First-principles data

r2SCAN run on LiSbZr₂O₆ (C2/m) finished: theoretical minimum direct band gap = 2.758 eV
HSEsol run on orthorhombic BaTiO₃ finished: theoretical band gap = 3.77 eV [expt.: BaTiO3 (perovskite, P4mm): band gap = 3.3 eV (approximate)]
PBEsol run on Hf6CoNi3Si6 (Cm) finished: ΔE_f = -0.94 eV per atom
SevenNet-l3i5 (machine-learned potential) run on Al₂AgCuCl₈ (P4̄) finished: bulk modulus = 8 GPa
PET-OMAD-S (machine-learned potential) run on HfZrS₄ (Cmmm) finished: ΔE_f = -1.49 eV per atom
PBEsol run on triphylite (LiFePO₄), +1% biaxial strain in the (001) plane finished: atomic volume = 10.3 Å^3/atom [expt.: unstrained LiFePO4 (Pnma): volume = 10.41 Å³/atom (diffraction)]
Stillinger-Weber (force field) run on CdHgSeTe (R3m), +2% biaxial strain in the (0001) plane finished: softest optical mode frequency at q = 0 (negative if unstable) = 51.85 cm^-1
vdW-DF-C09 run on InSe, sheet, +2.4% biaxial strain in its plane finished: ionization potential (IP) = 5.92 eV